Crystal  Space group  System  measured  Functional  Remark  Result
ordered Ga0.25Al0.75N  P-43m  +1.5% biaxial strain parallel to (001)  -  PET-MAD-S 1.6 (machine-learned potential)  -  mean lattice thermal conductivity at 300 K 110.0 W/(m K); lattice thermal conductivity across the c axis at 300 K 111.7 W/(m K); lattice thermal conductivity along the c axis at 300 K 106.5 W/(m K); mean lattice thermal conductivity at 300 K with a single isotope of each element 114.9 W/(m K)
PtS2  P63mc  -  PtS2 (P-3m1): thermal conductivity 85.6 W/(m K) (film, 4 nm, in the basal plane, 295 K, optothermal Raman)  PET-MAD-S 1.6+D3(BJ) (machine-learned potential)  -  mean lattice thermal conductivity at 300 K 130.1 W/(m K); lattice thermal conductivity across the c axis at 300 K 192.4 W/(m K); lattice thermal conductivity along the c axis at 300 K 5.653 W/(m K); mean lattice thermal conductivity at 300 K with a single isotope of each element 139.2 W/(m K)
ordered Mg0.5Zn0.5O  P-6m2  +0.8% uniaxial strain parallel to [1-100]  -  PET-MAD-S 1.6 (machine-learned potential)  -  mean lattice thermal conductivity at 300 K 28.37 W/(m K); lattice thermal conductivity across the c axis at 300 K 24.33 W/(m K); lattice thermal conductivity along the c axis at 300 K 36.44 W/(m K); mean lattice thermal conductivity at 300 K with a single isotope of each element 29.63 W/(m K)
AlScN2  P-4m2  -  -  PET-OMat-S (machine-learned potential)  -  mean lattice thermal conductivity at 300 K 87.17 W/(m K); lattice thermal conductivity across the c axis at 300 K 99.29 W/(m K); lattice thermal conductivity along the c axis at 300 K 62.94 W/(m K); mean lattice thermal conductivity at 300 K with a single isotope of each element 87.24 W/(m K)
Mg2ZnAs2  P3m1  -2.25% biaxial strain parallel to (0001)  -  DFT (r2SCAN)  -  mean lattice thermal conductivity at 300 K 2.267 W/(m K); lattice thermal conductivity across the c axis at 300 K 2.732 W/(m K); lattice thermal conductivity along the c axis at 300 K 1.336 W/(m K); mean lattice thermal conductivity at 300 K with a single isotope of each element 2.296 W/(m K)
ordered Mg0.4Hg0.4Zn0.2Se  R3m  -  -  DFT (PBEsol)  doubtful  mean lattice thermal conductivity at 300 K 1.729 W/(m K); lattice thermal conductivity across the c axis at 300 K 2.177 W/(m K); lattice thermal conductivity along the c axis at 300 K 0.832 W/(m K); mean lattice thermal conductivity at 300 K with a single isotope of each element 1.754 W/(m K)
1T-SnSe2  P-3m1  -  thermal conductivity 0.9 W/(m K) (single crystal, along c, 300 K, laser flash)  rVV10  doubtful: two programs disagree under rVV10  mean lattice thermal conductivity at 300 K 3.817 W/(m K); lattice thermal conductivity along the c axis at 300 K 0.962 W/(m K); mean lattice thermal conductivity at 300 K with a single isotope of each element 3.866 W/(m K)
BaSe3  P-421m  -  thermal conductivity 1.07 W/(m K) (polycrystal, 295 K, total thermal conductivity of a semiconductor)  PET-OMat-S+D3(BJ) (machine-learned potential)  -  mean lattice thermal conductivity at 300 K 0.975 W/(m K); lattice thermal conductivity across the c axis at 300 K 0.952 W/(m K); lattice thermal conductivity along the c axis at 300 K 1.020 W/(m K); mean lattice thermal conductivity at 300 K with a single isotope of each element 0.980 W/(m K)
BaO  F-43m  -  BaO (Fm-3m): thermal conductivity 3 W/(m K) (300 K, experimental value quoted from Landolt-Börnstein)  DFT (r2SCAN)  -  mean lattice thermal conductivity at 300 K 13.89 W/(m K); mean lattice thermal conductivity at 300 K with a single isotope of each element 13.99 W/(m K)
zinc blende CdO  -  -  -  PET-OMAD-S (machine-learned potential)  -  mean lattice thermal conductivity at 300 K 13.04 W/(m K); mean lattice thermal conductivity at 300 K with a single isotope of each element 13.51 W/(m K)
Zn5CdSe6  P31m  -  Zn5CdSe6 (alloy, F-43m): thermal conductivity 3.946 W/(m K) (295 K, photopyroelectric diffusivity and effusivity)  DFT (r2SCAN)  -  mean lattice thermal conductivity at 300 K 8.677 W/(m K); lattice thermal conductivity across the c axis at 300 K 8.471 W/(m K); lattice thermal conductivity along the c axis at 300 K 9.090 W/(m K); mean lattice thermal conductivity at 300 K with a single isotope of each element 8.938 W/(m K)
In2Al2AsBi3  R3m  -  -  DFT (PBEsol)  doubtful: two programs disagree under PBEsol; metallic, and in good metals electrons carry most of the heat; the lattice part leaves out scattering by electrons, so may be too high  mean lattice thermal conductivity at 300 K 3.137 W/(m K); lattice thermal conductivity across the c axis at 300 K 3.883 W/(m K); mean lattice thermal conductivity at 300 K with a single isotope of each element 3.138 W/(m K)
zinc blende MgTe  -  -  -  DFT (r2SCAN)  -  mean lattice thermal conductivity at 300 K 19.19 W/(m K); mean lattice thermal conductivity at 300 K with a single isotope of each element 20.35 W/(m K)
LaSF  Pnma  -  -  PET-OMat-S+D3(BJ) (machine-learned potential)  -  mean lattice thermal conductivity at 300 K 4.981 W/(m K); mean lattice thermal conductivity at 300 K with a single isotope of each element 4.984 W/(m K)
15R-ZnS  -  -  ZnS (phase not stated): thermal conductivity 27.2 W/(m K) (293 K); ZnS (wurtzite, P63mc): thermal conductivity 27 W/(m K) (in the basal plane)  DFT (r2SCAN)  -  mean lattice thermal conductivity at 300 K 31.69 W/(m K); lattice thermal conductivity across the c axis at 300 K 32.27 W/(m K); mean lattice thermal conductivity at 300 K with a single isotope of each element 35.15 W/(m K)
ordered Sn1.5GeSi0.5N4  R3m  at p = 6 GPa  -  PET-OMat-S (machine-learned potential)  -  mean lattice thermal conductivity at 300 K 18.79 W/(m K); lattice thermal conductivity across the c axis at 300 K 15.11 W/(m K); lattice thermal conductivity along the c axis at 300 K 26.15 W/(m K); mean lattice thermal conductivity at 300 K with a single isotope of each element 19.91 W/(m K)